| Compound | Symmetry | Case | Functional | Remark | Result | experimental value |
|---|---|---|---|---|---|---|
| Hf₂CrN₃ | Immm | - | HSEsol | - | calculated band gap 0.00 eV | - |
| Ba₃SrTa₂O₉ | P3̄m1 | - | hybrid DFT (HSE06) | - | calculated widest gap near the Fermi level 5.052 eV; calculated gap between filled and empty levels 5.052 eV | - |
| Ca₃NbN₃ | Cmcm | O-for-N substitution (ON) (6-fold site), 1 in 12 | r²SCAN+rVV10 | doubtful: the cell isn't fully relaxed | net spin moment of the cell 0.704 μB; largest spin moment on one atom 0.051 μB | - |
| Ga4NP2Sb | P3m1 | - | MACE-MPA-0 (machine-learned potential) | - | bulk modulus 60 GPa | - |
| Sc₃CP (110) | Cmcm | 6.6 Å film | DFT (r2SCAN) | - | mean distance to the nearest neighbour 2.247 Å; distance between the film's outermost nuclei 5.537 Å; shortest distance between two atoms 2.091 Å | - |
| CrGa2Sb2 | Ibam | (010) surface, 17.5 Å film | DFT (r2SCAN) | - | density of states within about 0.2 eV of the Fermi level 0.234 states/eV per atom; spin polarisation near the Fermi level -35.97 %; largest spin moment on one atom 2.457 μB | - |
| ordered Mg₀.₈Zn₀.₂Rh | P4/mmm | neutral Zn vacancy defect (VZn), 40-atom cell, from the pure elements | MACE-MPA-0 (machine-learned potential) | - | formation energy 2.82 eV | - |
| Ba₃Mg₂Zn | P4/mmm | Cd-for-Zn substitution (CdZn), 1 in 4 | DFT (r2SCAN) | - | lattice constant a 4.216 Å; lattice constant c 13.29 Å; mean distance from the doped site to its 8 nearest neighbours 3.621 Å; change in volume per atom 1.028 % | - |
| SbAs₃Te₆ | P2₁/m | Pb-for-Sb substitution (PbSb), 1 in 4 | rVV10 | - | substitution energy -0.20 eV | - |
| Ni₃Sn (100) | I4/mmm | 3.8 Å film | hybrid DFT (HSE06) | - | calculated band gap 0.00 eV | bulk Ni3Sn (P63/mmc): band gap 0 eV (metallic, no gap) |
| Sc4Pd2NiZn | R-3m | (11-20) surface, 6.9 Å film | DFT (r2SCAN) | - | density of states within about 0.2 eV of the Fermi level 0.716 states/eV per atom | - |
| SrBi₂O₄ | R3̄m | freestanding sheet, 2 layers | rev-vdW-DF2 | - | electron effective mass 2.35 electron masses | - |
| TaCuZn₂ | P4/mmm | - | DFT (r2SCAN) | - | lattice constant a 2.812 Å; lattice constant c 7.164 Å; density 11.00 g/cm³; mean distance to the nearest neighbour 2.608 Å; shortest distance between two atoms 2.540 Å | - |
| TlCdCrCl₆ | P312 | neutral interstitial Cl (Clᵢ), 27-atom cell | DFT (r2SCAN) | - | net spin moment of the cell 8 μB; largest spin moment on one atom 2.770 μB | - |
| ordered Sc₀.₂₅In₀.₅Al₀.₂₅N | P3m1 | Sn-for-Al substitution (SnAl), 1 in 4 | DFT (LDA) | - | calculated widest gap near the Fermi level 0.784 eV; calculated gap between filled and empty levels 0.000 eV | - |
| HfSe3 | P21/m | Bi substituting for Se (site 2 of 3), 1 in 24 | PET-OMat-S+D3(BJ) (machine-learned potential) | - | substitution energy 0.88 eV | - |
| CrSCl | P3m1 | freestanding sheet, 2 layers | HISS | doubtful | electron affinity 5.62 eV | - |
| MoRu6 | C2/m | (001) surface, 11.9 Å film | optB88-vdW | doubtful: it includes the strain energy of another functional's geometry | surface energy 3.04 J/m² | - |
| ScTaCo₂Bi₂ (100) | Pmn2₁ | 8.6 Å film | DFT (r2SCAN) | - | calculated band gap 0.25 eV | - |
| TiMo₂Al | F4̄3m | - | DFT-PBEsol | - | bulk modulus 196 GPa | - |
| Zr₂Zn₃In₃ | Pmmm | - | hybrid DFT (HSE06) | - | density of states within about 0.4 eV of the Fermi level 0.241 states/eV per atom | - |
| gamma′-TaCo₃ | - | In-for-Co substitution (InCo), 1 in 24 | DFT (LDA) | doubtful: it includes the strain energy of another functional's geometry | substitution energy 1.53 eV | - |
| Al₃B₅N₅P₃ | Cm | freestanding sheet, 2 layers | mTASK | doubtful | ionization energy 4.51 eV | - |
| Hf₂RuAl₃ | R3̄m | neutral Hf vacancy defect (VHf), 24-atom cell | DFT-PBEsol | - | density of states within about 0.4 eV of the Fermi level 0.730 states/eV per atom | - |